{"formula": "tetragonal In₂SbTe", "sg": "P4/mmm", "xc": "HSE06 hybrid DFT", "enthalpy of formation [eV/atom]": -0.21}
{"formula": "chalcostibite copper antimony disulfide", "sg": "Pnma", "case": "[001] axis strained uniaxially by +0.5%", "xc": "GW (G0W0@r²SCAN)", "computed smallest direct gap [eV]": 1.178, "experiment": "unstrained CuSbS2 (Pnma): smallest direct gap = 1.6 eV (300 K, optical absorption)"}
{"formula": "CrMnAl", "sg": "I4mm", "xc": "HISS", "V/N [Å³/atom]": 11.5}
{"formula": "La2YTl3S3TeSe2", "sg": "P1", "xc": "TM", "V/N [Å³/atom]": 29.9}
{"formula": "orthorhombic PdPtRhSc", "sg": "Pmmm", "xc": "HSE06 hybrid DFT", "lowest zone-center optical phonon frequency (negative if imaginary) [cm-1]": 125.3}
{"formula": "orthorhombic ClH₄Rb₅", "sg": "Immm", "xc": "r2SCAN meta-GGA", "static k value": 8.2}
{"formula": "orthorhombic Al₆Ga₃Hf₂Zr", "sg": "Fmmm", "case": "at 2 GPa", "xc": "PET-OMat-S (machine-learned potential)", "V/N [Å³/atom]": 17.1}
{"formula": "tetragonal AgHf₂Ir", "sg": "P4/mmm", "xc": "HISS+SOC", "mean density of states in a window of roughly ±0.2 eV centred on EF [states/eV per atom]": 0.394, "average Fermi velocity [10⁵ m/s]": 3.546}
{"formula": "TiP-type ZrAs", "sg": "P63/mmc", "case": "at 5 GPa", "xc": "r2SCAN meta-GGA", "mean density of states in a window of roughly ±0.2 eV centred on EF [states/eV per atom]": 0.302}
{"formula": "rhombohedral ordered Cd₀.₂₅Mg₀.₇₅O", "sg": "R3̄m", "xc": "r2SCAN meta-GGA", "remark": "doubtful", "mh* (harmonic average over directions) [m_0]": 1.005}
{"formula": "trigonal SSb₂Sn₂Te₄", "sg": "P3̄m1", "xc": "LAK", "remark": "doubtful: it includes the strain energy of another functional's geometry", "enthalpy of formation [eV/atom]": -0.10}
{"formula": "tetragonal GeNaO₄Sc", "sg": "I4̄", "xc": "SevenNet-l3i5 (machine-learned potential)", "remark": "without LO-TO splitting", "maximum zone-center phonon frequency (no LO-TO splitting) [cm-1]": 789}
{"formula": "hcp nickel", "xc": "BEEF-vdW", "lowest zone-center optical phonon frequency (negative if imaginary) [cm-1]": 125.0}
{"formula": "cubic BaFeO₃", "sg": "Pm3̄m", "case": "(111) in-plane biaxial strain of +2.4%", "xc": "r²SCAN+SOC", "mean density of states in a window of roughly ±0.2 eV centred on EF [states/eV per atom]": 0.160, "maximum site-projected spin moment [μ_B]": 3.491, "maximum absolute m_orb over all atomic sites [μ_B]": 0.015}
{"formula": "tetragonal Mo₂NbW", "sg": "P4/mmm", "xc": "r2SCAN meta-GGA", "intrinsic resistivity at 300 K [micro-ohm cm]": 4.2}
{"formula": "Hf3CO2", "sg": "I4/mmm", "xc": "r2SCAN meta-GGA", "mean density of states in a window of roughly ±0.2 eV centred on EF [states/eV per atom]": 0.343, "basal-plane Drude plasma energy ħω_p [eV]": 7.548}
{"formula": "cubic calcium stannate", "xc": "r²SCAN50", "V/N [Å³/atom]": 12.5, "experiment": "volume = 10.97 Å³/atom (diffraction)"}
{"formula": "trigonal MgSnTe₂", "sg": "P3m1", "xc": "DFT (PBEsol)", "Debye temperature (elastic) [K]": 158.4}
{"formula": "orthorhombic BGa₃In₂P₆", "sg": "Pmm2", "xc": "DFT (PBEsol)", "computed smallest direct gap [eV]": 0.283}
{"formula": "rhombohedral B₂Ba₂CaO₆", "sg": "R3̄m", "xc": "DFT (PBEsol)", "remark": "doubtful: the cell is unstable against strain in DFT", "K0 [GPa]": 88}
{"formula": "In3GaN2SbP", "sg": "Cm", "xc": "HSE06 hybrid DFT", "enthalpy of formation [eV/atom]": 0.09}
{"formula": "monoclinic ordered In₀.₇₅Al₀.₂₅P", "sg": "Pm", "xc": "DFT (PBEsol)", "lowest zone-center optical phonon frequency (negative if imaginary) [cm-1]": 51.19}
{"formula": "TaPtIn", "sg": "F-43m", "xc": "PET-OMat-S (machine-learned potential)", "remark": "without LO-TO splitting", "maximum zone-center phonon frequency (no LO-TO splitting) [cm-1]": 180}
{"formula": "tetragonal GaSiTi₄", "sg": "I422", "xc": "HSE06 hybrid DFT", "enthalpy of formation [eV/atom]": -0.54}
{"formula": "kesterite Cu₂GeTe₄Zn", "case": "(110) in-plane biaxial strain of -0.5%", "xc": "HISS", "V/N [Å³/atom]": 27.0}
{"formula": "BaAu2Sb2", "sg": "P21/m", "xc": "HSE06 hybrid DFT", "enthalpy of formation [eV/atom]": -0.67}
{"formula": "AsBi2P3", "sg": "Cm", "xc": "r²SCAN+D3(BJ)", "remark": "doubtful: the gap is so narrow that the bands may be crossed or inverted", "computed E_gap [eV]": 0.04}
{"formula": "Sr2Ru4Si2AsP", "sg": "Amm2", "xc": "HSE06 hybrid DFT", "longitudinal sound speed in the polycrystalline material [km/s]": 5.222, "S-wave velocity of the polycrystalline material [km/s]": 3.313, "Debye temperature (elastic) [K]": 412.7}
{"formula": "tetragonal FeGa₂Te₄", "sg": "P4̄2m", "case": "[001] axis strained uniaxially by -3.6%", "xc": "TM", "remark": "not the ground state", "net magnetization [μ_B/atom]": 0.57}
{"formula": "In4NPAs2", "sg": "P-42m", "xc": "HSE06 hybrid DFT", "K0 [GPa]": 74}
{"formula": "tetragonal Au₂MgSnSr", "sg": "I4̄m2", "xc": "HSE06 hybrid DFT", "lowest zone-center optical phonon frequency (negative if imaginary) [cm-1]": 52.79}
{"formula": "NaSbSe2", "sg": "R-3m", "case": "-1.5% biaxial strain in the (11-20) plane", "xc": "DFT (PBEsol)", "strain-induced change in total energy [meV atom⁻¹]": 2.874, "⟨σ∥⟩ (tension positive) [GPa]": -1.242}